Calculations on α-Sn in Fd-3m with LDA yield an electronic density of states near the Fermi level (within about 0.2 eV) of 0.059 states/eV per atom, a G<sub>H</sub> of 23.69 GPa, a VRH Young's modulus of 60.63 GPa, a second-order elastic constant C<sub>11</sub> of 68.00 GPa, a second-order elastic constant C<sub>12</sub> of 34.71 GPa and a second-order elastic constant C<sub>44</sub> of 30.01 GPa. Measurements on Sn (Fd-3m) find a C11 of 69 GPa (inelastic neutron scattering), a C12 of 29.3 GPa (gray tin) and a C44 of 36.2 GPa (gray tin, 300 K). Measurements on Sn (I41/amd) find a Young's modulus of 55 GPa (298 K). Measurements on Sn (β, I41/amd) find a shear modulus of 18.4 GPa (293 K).